Calculated properties

(1 0 0) Ba4Ge2Te5Se3 surface (space group P1) | r2SCAN+rVV10 | surface energy 0.39 J/m2
ZrNbC (space group Pnma) | DFT-r2SCAN | bulk modulus 178 GPa
Hf2Te3 (space group R-3), element: Hf | r2SCAN, initial state alone | mean initial-state estimate of the Hf 4f7/2 binding energy 15.55 eV | range of the initial-state estimates of Hf 4f7/2 over the sites 0.39 eV
keutschite (AgCu2AsS4) | DFT-HSE06 | computed least direct gap 1.20 eV
AgScO2 (space group P63/mmc) | DFT-HSE06 | computed least direct gap 4.22 eV | computed band gap with spin-orbit coupling 3.55 eV; vs measured: AgScO2 (R-3m): optical gap 3.8 eV (powder, diffuse reflectance)
SrAl12O19 (space group P63/mmc) | DFT-HSE06 | computed band gap 6.55 eV; vs measured: band gap 7.6 eV (magnetoplumbite, approximate)
NaZn2GaSe4 (space group I-42m) | r2SCAN+rVV10 | energy of formation -0.86 eV/atom
AuHf7O16 (space group P1) | DFT-r2SCAN | density 10.45 g/cm³ | cohesive energy 7.09 eV/atom
(1 0 5) Be2PbSiP4 surface (space group I-4) | DFT-r2SCAN | surface energy 0.88 J/m2
(11-20) MnCo3Ge2 surface (space group P-3m1), slab: large | the study of adsorption in BEEF-vdW (on RPBE's structures) | spread of the adsorption energy of O over BEEF-vdW's ensemble 0.21 eV
Mg2Al2Se3S2 (space group P-3m1) | optB86b-vdW | energy of formation -1.19 eV/atom
CdWN2 (space group P63/mmc) | r2SCAN+rVV10 | volume 12.5 Å³/atom